Calculated properties

Calculations on Ca$_5$Co$_2$N$_6$ (C2/c) with r²SCAN yield a gap slope with pressure of -10.4 meV/GPa, a calculated gap slope with log volume of 1.00 eV, a log moment slope with log volume of 0.41 and a hydrostatic bulk modulus of 96.3 GPa.

Calculations on AlPSe (C2/m) with r2SCAN+rVV10 yield a gap slope with pressure of -101 meV/GPa, a calculated gap slope with log volume of 1.68 eV, a calculated least direct gap slope with log volume of 1.58 eV and a hydrostatic bulk modulus of 16.6 GPa.

Calculations on Na$_2$TiF$_6$ (P321) with r²SCAN yield a gap slope with pressure of 24.0 meV/GPa, a calculated gap slope with log volume of -0.83 eV, a calculated least direct gap slope with log volume of -1.00 eV and a hydrostatic bulk modulus of 34.4 GPa.

Calculations on YTaIr$_2$Sb$_2$ (Pmn2$_1$) with r²SCAN yield a gap slope with pressure of -3.7 meV/GPa, a calculated gap slope with log volume of 0.53 eV and a hydrostatic bulk modulus of 144 GPa.

Calculations on Cu$_3$MoO$_3$F$_3$ (R3) with r²SCAN yield a gap slope with pressure of 6.2 meV/GPa, a calculated gap slope with log volume of -0.33 eV, a calculated least direct gap slope with log volume of -0.36 eV and a hydrostatic bulk modulus of 53.7 GPa.

With r²SCAN, we obtain for CaSnF$_6$ (R$\bar{3}$) a gap slope with pressure of 109 meV/GPa, a calculated gap slope with log volume of -0.42 eV, a calculated least direct gap slope with log volume of -0.42 eV and a hydrostatic bulk modulus of 3.8 GPa.

Calculations on C$_8$H$_{13}$NO$_2$ (P2$_1$) with r2SCAN+rVV10 yield a gap slope with pressure of -44.7 meV/GPa, a calculated gap slope with log volume of 0.48 eV, a calculated least direct gap slope with log volume of 0.33 eV and a hydrostatic bulk modulus of 10.8 GPa.

With r2SCAN+rVV10, we obtain for Sn$_2$TeS (Pmc2$_1$) a gap slope with pressure of -136 meV/GPa, a calculated gap slope with log volume of 3.79 eV, a calculated least direct gap slope with log volume of 1.89 eV and a hydrostatic bulk modulus of 27.8 GPa.

Calculations on BaWF$_6$ (C2/m) with r2SCAN+U yield a gap slope with pressure of -5.0 meV/GPa, a calculated gap slope with log volume of 0.29 eV, a calculated least direct gap slope with log volume of 0.22 eV, a log moment slope with log volume of 0.02 and a hydrostatic bulk modulus of 56.6 GPa.

With r2SCAN+U+rVV10, we obtain for CoAl2Cl8 (C2/c) a gap slope with pressure of -30.5 meV/GPa, a calculated gap slope with log volume of 0.35 eV, a calculated least direct gap slope with log volume of 0.34 eV, a log moment slope with log volume of 0.00 and a hydrostatic bulk modulus of 11.6 GPa.

With r²SCAN, we obtain for Ba$_3$Sc$_4$O$_9$ (R$\bar{3}$) a gap slope with pressure of 22.0 meV/GPa, a calculated gap slope with log volume of -2.90 eV, a calculated least direct gap slope with log volume of -2.17 eV and a hydrostatic bulk modulus of 132 GPa.

Calculations on KCu$_2$Mg$_2$V$_3$O$_{12}$ (C2/c) with r²SCAN yield a gap slope with pressure of -27.3 meV/GPa, a calculated gap slope with log volume of 2.63 eV, a calculated least direct gap slope with log volume of 2.58 eV, a log moment slope with log volume of 0.05 and a hydrostatic bulk modulus of 96.2 GPa.

Calculations on Cs$_2$AgVS$_4$ (Fddd) with r2SCAN+rVV10 yield a gap slope with pressure of 21.9 meV/GPa, a calculated gap slope with log volume of -0.42 eV, a calculated least direct gap slope with log volume of -0.17 eV and a hydrostatic bulk modulus of 19.2 GPa.

Calculations on Rb2PtC2 (P-3m1) with r²SCAN yield a gap slope with pressure of 37.0 meV/GPa, a calculated gap slope with log volume of -1.04 eV, a calculated least direct gap slope with log volume of -1.02 eV and a hydrostatic bulk modulus of 28.2 GPa.

Calculations on C10H12S4 (P-1) with r2SCAN+rVV10 yield a gap slope with pressure of -8.6 meV/GPa, a calculated gap slope with log volume of 0.10 eV, a calculated least direct gap slope with log volume of 0.66 eV and a hydrostatic bulk modulus of 11.6 GPa.

With r²SCAN, we obtain for α-Ca(BH$_4$)$_2$ (Fddd) a gap slope with pressure of -141 meV/GPa, a calculated gap slope with log volume of 2.80 eV, a calculated least direct gap slope with log volume of 2.80 eV and a hydrostatic bulk modulus of 19.9 GPa.

With r²SCAN, we obtain for Ca$_2$P$_6$O$_{17}$ (P2$_1$) a gap slope with pressure of 63.0 meV/GPa, a calculated gap slope with log volume of -2.36 eV, a calculated least direct gap slope with log volume of -2.08 eV and a hydrostatic bulk modulus of 37.4 GPa.

Calculations on t-LaVO$_4$ with r²SCAN yield a gap slope with pressure of -1.5 meV/GPa, a calculated gap slope with log volume of 0.17 eV, a calculated least direct gap slope with log volume of -0.90 eV and a hydrostatic bulk modulus of 111 GPa. In experiments on LaVO4 (I41/amd), the bulk modulus is 93 GPa (nanostructure, high-pressure XRD).

Calculations on barite-type EuSO$_4$ with r²SCAN yield a gap slope with pressure of 14.3 meV/GPa, a calculated gap slope with log volume of -1.00 eV, a calculated least direct gap slope with log volume of -1.00 eV, a log moment slope with log volume of 0.00 and a hydrostatic bulk modulus of 70.1 GPa.

Calculations on Sr6Ni5O15 (R32) with r2SCAN+U yield a gap slope with pressure of 1.1 meV/GPa, a calculated gap slope with log volume of -0.12 eV, a calculated least direct gap slope with log volume of -0.40 eV, a log moment slope with log volume of 0.24 and a hydrostatic bulk modulus of 115 GPa.

Calculations on Ba$_2$Ca$_2$P$_2$S (I4/mmm) with r2SCAN+rVV10 yield a gap slope with pressure of -48.4 meV/GPa, a calculated gap slope with log volume of 2.14 eV, a calculated least direct gap slope with log volume of 1.83 eV and a hydrostatic bulk modulus of 44.2 GPa.

With r2SCAN+rVV10, we obtain for Ba$_4$P$_3$ (Pbam) a gap slope with pressure of -47.8 meV/GPa, a calculated gap slope with log volume of 1.63 eV, a calculated least direct gap slope with log volume of 1.39 eV and a hydrostatic bulk modulus of 34.0 GPa.

Calculations on Sm(HCO2)3 (R3m) with r²SCAN (remark: 4f levels left out) yield a gap slope with pressure of -15.8 meV/GPa, a calculated gap slope with log volume of 1.39 eV, a calculated least direct gap slope with log volume of 1.38 eV and a hydrostatic bulk modulus of 87.7 GPa.

With r²SCAN, we obtain for CuSiAsS (R3m) a gap slope with pressure of -0.2 meV/GPa, a calculated gap slope with log volume of 0.02 eV, a calculated least direct gap slope with log volume of -5.95 eV and a hydrostatic bulk modulus of 84.5 GPa.